Simulation summary

Q: What does PBEsol give for Tl$_{2}$ZnF$_{4}$ (space group I4/mmm)?
A: The mean electron effective mass is 0.45 m_e.

Task: estimate the r²SCAN+D3(BJ) result for C$_{13}$H$_{6}$S$_{12}$ (space group P$\bar{1}$).
Answer: computed smallest direct gap 1.284 eV

Task: estimate the PBEsol result for InPSTe2 (space group Imm2).
Answer: formation energy 0.03 eV/atom

Q: What does PBEsol give for Sc$_{3}$TiC$_{2}$ (space group P6$_{3}$/mmc) (under 6 GPa pressure)?
A: The density of states within about 0.4 eV of the Fermi level is 1.044 states/eV per atom, the spin polarisation near the Fermi level is 0.44 % and the largest spin moment on one atom is 0.561 μB.

Task: estimate the r2SCAN result for ordered Cs$_{0.75}$Na$_{0.25}$Te (space group Immm) (uniaxial [001] strain of -0.8%).
Answer: computed band gap 0.51 eV

Task: estimate the N12 result for Ga5Al3Se7S (space group P3m1).
Answer: hole mass (harmonic mean over directions) 0.503 m_e

Q: What does PBEsol give for CuZnSi$_{2}$O$_{6}$ (space group P3m1)?
A: The density of states within about 0.2 eV of the Fermi level is 0.166 states/eV per atom, the spin polarisation near the Fermi level is -91.31 % and the largest spin moment on one atom is 0.620 μB.

Q: What does r²SCAN-L give for Cu3Au-type Pt$_{3}$Sn (uniaxial [111] strain of +2%)?
A: The density of states within about 0.2 eV of the Fermi level is 0.305 states/eV per atom, the mean Fermi velocity is 2.889 10⁵ m/s, the energy relative to the unstrained cell is 3.547 meV/atom and the uniaxial stress, positive in tension is 3.502 GPa.

Task: estimate the PBEsol result for Ni$_{6}$BBi$_{2}$ (space group Fm$\bar{3}$m) (uniaxial [110] strain of +0.5%).
Answer: density of states within about 0.2 eV of the Fermi level 0.889 states/eV per atom, energy relative to the unstrained cell 0.035 meV/atom and uniaxial stress, positive in tension 0.230 GPa

Task: estimate the HSE06 result for cubic BaFeO3 (space group Pm-3m) (+1.2% uniaxial strain along [001]).
Answer: net magnetic moment 0.80 μB/atom
When unstrained BaFeO3 (cubic perovskite, Pm-3m) is measured, the saturation moment per atom is 0.7 μB (powder, in a saturating field, magnetisation).

Q: What does TASK give for Mg$_{6}$Te$_{5}$Se (space group C2/m) (remark: doubtful)?
A: The mean electron effective mass is 0.28 m_e.

Task: estimate the r²SCAN+rVV10 result for SrInN (space group P4/nmm).
Answer: formation energy -0.67 eV/atom

Task: estimate the MACE-MPA-0 (machine-learned potential) result for L12 ScGa3 (space group Pm-3m).
Answer: highest zone-centre vibration of the computed cell 244.7 cm⁻¹

Task: estimate the PBEsol result for AgW$_{3}$ (space group Fm$\bar{3}$m).
Answer: volume 15.9 Å³/atom

Task: estimate the MACE-MPA-0 (machine-learned potential) result for Sc$_{3}$CoIn$_{2}$ (space group P4/mmm) (remark: without LO-TO splitting).
Answer: highest zone-center phonon frequency 232 cm-1

Task: estimate the PET-OMat-S (machine-learned potential) result for Li2HgSiS2Se2 (space group Ama2).
Answer: bulk modulus 34 GPa